Computed values

| crystal | symmetry | system | functional | remark | result | measured |
|---|---|---|---|---|---|---|
| Na2CuSnCl6 | R3 | - | vdW-DF2 | - | volume per atom 25.6 Å3/atom | - |
| BaLaSn2O6 | Fm-3m | - | DFT (r2SCAN) | - | formation energy -2.38 eV atom⁻¹ | - |
| Re2MoS4SeTe | Cm | - | r²SCAN+D3(BJ) | - | D_calc 7.617 g/cm3; average distance from each atom to its closest neighbor 2.408 Å; a-axis lattice constant 12.75 Å; length of lattice vector b 3.148 Å; lattice constant c 10.07 Å; angle between the a and c axes of the conventional cell 119.9 deg | - |
| C4Nb2TaW | No. 156 | - | DFT (r2SCAN) | - | bulk resistivity at room temperature 68.1 μΩ·cm | - |
| BrHTeTi | No. 160 | - | r²SCAN+D3(BJ) | - | formation energy -0.93 eV atom⁻¹ | - |
| Al2GaN2P | No. 8 | - | HSE12s | - | calculated band gap 0.00 eV | - |
| NaScO2 | I41/amd | - | r²SCANh | - | calculated band gap 4.98 eV | - |
| AgAsGa2S2 | No. 119 | - | AFQMC | - | cohesive energy per atom 3.495 eV atom⁻¹ | - |
| Be3Hg2S6Zn | No. 156 | -2.4% biaxial strain in the (0001) plane | r²SCAN+D4+SOC | - | calculated band gap 0.32 eV | - |
| AgCo2Zr2 | No. 71 | +0.75% biaxial strain in the (001) plane | hybrid DFT (HSE06) | doubtful: it relaxed to a cell whose proportions differ from the given one's by over 8% | magnetic moment 0.28 μB/atom | - |
| AlAsInP | No. 25 | -1.5% uniaxial strain along [001] | GW (G₀W₀@HSE06) | - | calculated band gap 1.92 eV | - |
| Sn2O3 | P21/c | -0.75% biaxial strain in the (001) plane | DFT (r2SCAN) | - | calculated direct band gap 1.762 eV | - |
| As3In5O3 | No. 25 | - | DFT (PBEsol) | - | formation energy -0.60 eV atom⁻¹ | - |
| AlAs4In3 | No. 156 | -0.75% biaxial strain in the (0001) plane | PET-OMAD-S (machine-learned potential) | without LO-TO splitting | highest phonon wavenumber at q = 0 (without LO–TO splitting) 342 cm-1 | - |
| Te2Ti | No. 186 | +4.5% biaxial strain in the (0001) plane, other dimensions held | DFT (r2SCAN) | - | calculated band gap 0.00 eV | unstrained Te2Ti (P-3m1): band gap = 0 eV (metallic, no gap) |
| Al4Cr3Fe | No. 123 | - | hybrid DFT (HSE06) | not the ground state; doubtful; without LO-TO splitting | highest phonon wavenumber at q = 0 (without LO–TO splitting) 329 cm-1 | - |